Calculated properties

## HgZn7Se8 in P3m1
TASK results
harmonic mean of the directional hole effective masses: 0.492 m0

## Mg$_{2}$SiGePSb$_{3}$ in P1, No. 1
PBEsol+D3(BJ) results
ΔH$_{f}$: -0.03 eV/atom

## Tl3OCl in C2/m
rVV10 results
shear modulus (VRH average): 8.39 GPa
E$_{VRH}$: 22.79 GPa
Poisson's ratio ν$_{H}$ in the Hill approximation: 0.358
polycrystalline longitudinal sound velocity: 2.119 km s⁻¹
shear sound speed (polycrystalline): 0.996 km s⁻¹

## K2LuGaO4 in P2/m
optB88-vdW results
volume per atom: 14.1 Å3/atom

## Mg3ZnSe4 in P-43m
PBEsol results
ΔH$_{f}$: -1.07 eV/atom

## Hf$_{4}$PtCo in P4/mmm, No. 123
r2SCAN results
ΔH$_{f}$: -0.51 eV/atom

## Sc$_{4}$HfTiIr$_{6}$ in C2/m, No. 12
HSE06 results
N(E) within ~0.4 eV of E$_{F}$: 0.263 states/eV per atom

## CdZnSe$_{2}$ in P$\bar{4}$m2, No. 115
HSE06 results
theoretical minimum vertical band gap: 1.820 eV
lab value: CdZnSe2 (alloy, F-43m): band gap 2.1 eV (experimental value quoted from Adachi's 2009 compilation)

## K$_{4}$H$_{3}$Br in Pmmm, No. 47
LDA results
volume per atom: 24.6 Å3/atom

## Si$_{5}$C$_{3}$Ge$_{2}$ in I$\bar{4}$m2, No. 119
HSE06 results
N(E) within ~0.2 eV of E$_{F}$: 0.128 states/eV per atom

## Cl$_{3}$F in Cmc2$_{1}$, No. 36
PBEsol+D3 results
softest optical mode frequency at q = 0 (negative if unstable): -29.11 cm^-1

## Ba2IrZnO6 in Fm-3m, at 3 GPa
PBEsol results
remark: not the ground state; doubtful: two programs disagree under PBEsol
magnetic moment per atom: 0.26 μB/atom

## BeHg$_{3}$S$_{4}$ in I$\bar{4}$2m, No. 121, under biaxial strain of +1% in the (001) plane, other dimensions fixed
HSE06 results
remark: doubtful: two programs disagree under PBEsol
strain energy per atom: 2.003 meV per atom

## Pd$_{3}$Zn in Pm$\bar{3}$m, No. 221
HSE06 results
remark: without LO-TO splitting
highest Γ-point phonon frequency: 218 cm^-1

## Ca$_{4}$BiSe$_{2}$I in I4/mmm, No. 139
HISS+SOC results
volume per atom: 30.4 Å3/atom

## LiSrP in Cmcm, No. 63
PBEsol results
remark: doubtful: differences from other cells or methods may come from unequal k-meshes, smearings or other settings
average linear thermal expansion coefficient at 300 K: 12.77 ×10⁻⁶ K⁻¹
mode-averaged Grüneisen parameter at T = 300 K: 1.054

## AgGaSeTe in I2$_{1}$2$_{1}$2$_{1}$, No. 24
HSE06 results
theoretical minimum vertical band gap: 1.291 eV

## In$_{3}$AlAs$_{4}$ in Pmm2, No. 25
r2SCAN+SOC results
ΔH$_{f}$: -0.45 eV/atom

## Al4PAsSb2 in I-4
r2SCAN results
ρ: 3.758 g/cm3
mean nearest-neighbour (NN) spacing: 2.473 Å
unit cell dimension a: 5.879 Å
c lattice constant: 11.69 Å
mean Al-site bond distance (CN = 4): 2.546 Å

## ReAlGe in P4/nmm, No. 129
r2SCAN results
ΔH$_{f}$: -0.25 eV/atom

## Hg$_{2}$GaAl in C2/m, No. 12, cell parameters taken from Zn$_{2}$GaAl
r2SCAN+SOC results
theoretical band-gap energy: 0.00 eV

## Lu$_{2}$CN$_{2}$O$_{2}$ in P$\bar{3}$m1, No. 164
PBEsol results
theoretical band-gap energy: 3.75 eV

## ZrPt$_{2}$Ag in I4/mmm, No. 139
r2SCAN results
volume per atom: 16.8 Å3/atom

## ZnGa$_{4}$P$_{4}$S in R3m, No. 160, under biaxial strain of +1.5% in the (11$\bar{2}$0) plane
PBEsol results
softest optical mode frequency at q = 0 (negative if unstable): 54.76 cm^-1
orientationally averaged electronic relative permittivity ε$_{r}$,∞: 9.847
directionally averaged long-wavelength refractive index: 3.138

## LaBiO2Se in P21/m, +1.5% uniaxial strain along [001]
r2SCAN results
strain energy per atom: 1.651 meV per atom
uniaxial stress (tension positive): 1.656 GPa

## In$_{4}$BiSb$_{3}$ in P$\bar{4}$3m, No. 215, uniaxially strained by +2.4% along [001]
vdW-DF2 results
strain energy per atom: 1.628 meV per atom
uniaxial stress (tension positive): 0.594 GPa

## TiVNi6 in Cmmm
SOGGA results
volume per atom: 11.0 Å3/atom

## InGaZnO$_{4}$ in R3m, No. 160, pressurized to 2.5 GPa
PET-OMAD-S (machine-learned potential) results
κ$_{l}$,avg (300 K): 18.62 W m⁻¹ K⁻¹
in-plane (⊥ c) lattice thermal conductivity at 300 K: 22.52 W m⁻¹ K⁻¹
lattice thermal conductivity parallel to c (300 K): 10.82 W m⁻¹ K⁻¹
orientation-averaged phonon thermal conductivity at 300 K for isotopically pure material: 19.12 W m⁻¹ K⁻¹

## Pd$_{2}$Tl$_{3}$ in P$\bar{3}$m1, No. 164
TM results
volume per atom: 21.6 Å3/atom

## SnCd$_{4}$S$_{2}$Te$_{3}$ in R3m, No. 160
PBEsol+D3(BJ) results
theoretical minimum vertical band gap: 0.327 eV

## CaAg$_{3}$Ga$_{2}$ in Cmmm, No. 65, under biaxial strain of +1% in the (001) plane
HISS results
theoretical band-gap energy: 0.00 eV

## MgAuPtAl in F$\bar{4}$3m, No. 216
PET-OMat-S (machine-learned potential) results
shear modulus (VRH average): 35.23 GPa
E$_{VRH}$: 96.51 GPa
stiffness matrix element C11: 147.4 GPa
stiffness matrix element C12: 111.7 GPa
stiffness matrix element C44: 55.39 GPa
Poisson's ratio ν$_{H}$ in the Hill approximation: 0.370